DFT results

We ran HSE06@PBE on monoclinic SnHf2S6 (No. 12) and found that its calculated lowest direct band-gap energy E_dir is 2.303 eV. When the (111) facet of cubic GaLa3 (No. 221) (film 14.3 angstroms in thickness) is calculated with MACE-MPA-0 (machine-learned potential), the surface energy is 0.70 J/m^2. We ran PBEsol on the (111) facet of Al (film 21.0 angstroms in thickness) and found that its electron work function is 4.08 eV. Experimentally, it has a work function of 4.3 eV (single crystal, (111) face). We ran PBEsol on the (110) facet of zinc-blende AlP (No. 216) (film 3.9 angstroms in thickness) and found that its CBM depth below vacuum is 3.85 eV. When cubic Sn14GeC (No. 216) is calculated with PET-OMAD-S (machine-learned potential), the Voigt–Reuss–Hill shear modulus is 17.42 GPa, the isotropic Young's modulus in the Voigt–Reuss–Hill (VRH) scheme is 46.40 GPa, the frequency of the highest optical mode at Γ in the computed cell is 398.3 cm⁻¹ and the formation energy referenced to the P-43m phases of Sn7Ge and Sn7C is 13.17 meV/atom. When a substitutional N impurity at the O site in tetragonal CuO (No. 131) (25% N doping) is calculated with PBE, the lattice parameter a is 2.942 Å, the unit-cell edge length c is 5.118 Å, the average bond length at the dopant site (4 nearest neighbors) is 1.916 Å and the volume change per atom is -1.497 %. When α-SnS (Pnma) (under +2.4% of biaxial strain in the (100) plane) is calculated with rVV10, the lattice parameter a is 11.33 Å, the unit-cell parameter b is 4.162 Å and the unit-cell edge length c is 4.541 Å. Measurements on SnS (orthorhombic layered, Pnma) find a = 3.98, b = 4.33, c = 11.18 Å (on the paper's own axes). When hexagonal Pd6SiGe2 (No. 174) is calculated with r2SCAN (remark: doubtful: it includes the strain energy of another functional's geometry), the formation enthalpy is -0.57 eV per atom. We ran PBEsol on a substitutional Zn impurity at the Ga site in trigonal ordered Ga0.5Al0.5N (No. 156) (1 out of 9) (remark: doubtful: the moment doesn't fit the electron count, so bands are partly filled on this k-mesh) and found that its calculated widest gap in the density of states around E_F is 2.509 eV and its calculated occupied-unoccupied gap is 0.000 eV. When the (001) surface of Ti4NbN5 (Immm) (15.0 Å film) is calculated with LDA (remark: doubtful: it includes the strain energy of another functional's geometry), the surface energy is 3.19 J/m^2. When the (11-20) facet of trigonal ordered Cd0.5Hg0.5S (No. 156) (film 4.1 angstroms in thickness) is calculated with PBEsol, the ⟨d_NN⟩ is 2.441 Å, the geometric slab thickness excluding atomic radii is 2.476 Å and the minimum nearest-neighbour distance is 2.437 Å. When trigonal ordered Ta0.75Nb0.25Cr2 (No. 156) is calculated with MACE-MPA-0 (machine-learned potential), the compression modulus is 216 GPa. When SnGe (P63mc) is calculated with PET-OMat-S (machine-learned potential), the V/N is 30.1 Å^3/atom. When a two-dimensional crystal of rhombohedral Sb2Se2Te (No. 166) (3 monolayers) is calculated with PBE+D3(BJ), the ⟨d_NN⟩ is 2.873 Å, the separation of the outermost nuclei along the surface normal is 26.27 Å and the mean interlayer distance is 9.568 Å. We ran HSE06@PBE on a two-dimensional crystal of monoclinic ordered GeS0.5Se0.5 (No. 11) (4 monolayers) and found that its calculated band-gap energy is 1.60 eV. As measured, bulk GeS0.5Se0.5 (alloy, Pnma) has a band gap of 1.38 eV (polarised absorption and photoreflectance). When the (010) facet of orthorhombic HfSiO4 (No. 65) (film 6.5 angstroms in thickness) is calculated with HSE06@PBE, the ionization potential is 8.65 eV.